DFT results

At the r2SCAN level, RhAg4 (space group I4/m, no. 87) shows an electronic density of states near the Fermi level (within about 0.4 eV) of 0.480 states/eV per atom. At the PBEsol level, Pb2Hg3S5 (space group I-4m2, no. 119) ((001) plane strained biaxially by -3%) shows an out-of-plane strain ε_⊥ for the (001) orientation of 4.234 %. At the r2SCAN level, Mg2Zn5O7 (space group R3m, no. 160) (at 4 GPa) shows an a of 3.198 angstrom, a unit cell dimension c of 54.74 angstrom, a calculated density of 5.008 g cm⁻³, a mean nearest-neighbor separation of 1.955 angstrom, a shortest O–X distance (X in the first shell) of 1.945 angstrom and a maximum first-shell bond length around oxygen of 1.964 angstrom. At the HSE06 level, α-BiNbO4 shows a calculated band gap of 4.30 eV. Measurements on it find an optical gap of 3.08 eV (at an unstated temperature, by diffuse reflectance, on a polycrystal). At the PET-MAD-S 1.6 (machine-learned potential) level, HgBe5Te6 (space group Cm, no. 8) shows a volume of 24.5 A^3/atom. According to LDA, alpha-Fe has an electronic density of states near the Fermi level (within about 0.2 eV) of 1.046 states/eV per atom, a mean magnitude of the group velocity on the Fermi surface of 4.198 10⁵ m/s, an electron spin polarization in an energy window around E_F of 31.16 % and a max. atomic spin moment m_s of 1.930 Bohr magnetons. As measured, it has an ordered moment of 2.2 μB (for Fe, polarized neutron diffraction). At the PBE level, Mg6ZnS7 (space group R-3m, no. 166) shows an E_f of -1.31 eV/atom. According to LDA, ordered Sc0.5Al0.5N (space group P4/mmm, no. 123) has a hole effective mass (harmonic mean over directions) of 0.287 mₑ.